Formula & Space group & Case & Functional & Result & observed \\
\hline
Ge$_2$SeTe & #160 & +3% (0001) biaxial strain & PBEsol0 & calculated min. direct gap 1.953 eV & - \\
Al$_3$InPAsSb$_2$ & #38 & in the unit cell of Al$_3$GaPAsSb$_2$ & HISS & calculated min. direct gap 1.474 eV & - \\
InAlN$_2$ & #122 & - & r2SCAN meta-GGA & calculated min. direct gap 1.839 eV & Al0.5In0.5N (alloy, wurtzite, P63mc): optical gap = 2.56 eV (film, sputtered on sapphire, degenerate n-type 10^20-10^21 cm-3, Burstein-Moss shifted) \\
KMgCuSe$_2$ & #13 & at 6 GPa & DSH & calculated min. direct gap 3.763 eV & - \\
PbZn$_3$SSe$_3$ & #8 & in the unit cell of HgZn$_3$SSe$_3$ & DFT-LDA & calculated min. direct gap 1.613 eV & - \\
GaAl$_2$N$_3$ & #156 & at 3 GPa & HSE06 hybrid DFT & calculated min. direct gap 4.458 eV & GaAl2N3 (alloy, P63mc): band gap = 4.87 eV (film, optical transmittance and reflectance) \\
zinc blende ZnSe & - & uniaxial [111] strain of +3% & HSE06 hybrid DFT & calculated min. direct gap 2.265 eV & unstrained ZnSe (F-43m): band gap = 2.7 eV (bulk) \\
CdGa2O4 & P-42m & +2.4% biaxial strain in the (001) plane, other dimensions held & r2SCAN0 & calculated min. direct gap 3.992 eV & unstrained CdGa2O4 (Fd-3m): band gap = 3.5 eV (powder, diffuse reflectance) \\
zinc blende BeTe & - & uniaxial [110] strain of -1.5% & CAM-B3LYP & calculated min. direct gap 7.127 eV; energy difference ΔE with respect to the unstrained lattice 2.334 meV atom⁻¹; applied uniaxial stress (σ > 0 for tension) -1.753 GPa & unstrained BeTe (F-43m): smallest direct gap = 4.1 eV (298 K) \\
AgInBr$_4$ & #82 & at 3 GPa & HSE06 hybrid DFT & calculated min. direct gap 3.234 eV & - \\
OCl$_2$ & #141 & - & evGW0@r2SCAN & calculated min. direct gap 4.482 eV & - \\
AlSiP & R3m & - & PBEsol0 & calculated min. direct gap 3.320 eV & - \\
SrCaAu$_2$P$_2$ & #164 & in the unit cell of SrCaAg$_2$P$_2$ & M05-2X & calculated min. direct gap 2.003 eV & - \\
SnPb$_2$SiO$_8$ & #12 & - & DFT-LDA & calculated min. direct gap 0.177 eV & - \\
NbPtGa & F-43m & - & HSE06 hybrid DFT & calculated min. direct gap 1.092 eV & - \\
SrC$_2$-I & - & (100) plane strained biaxially by +1%, remaining dimensions unchanged & TASK & calculated min. direct gap 3.409 eV & - \\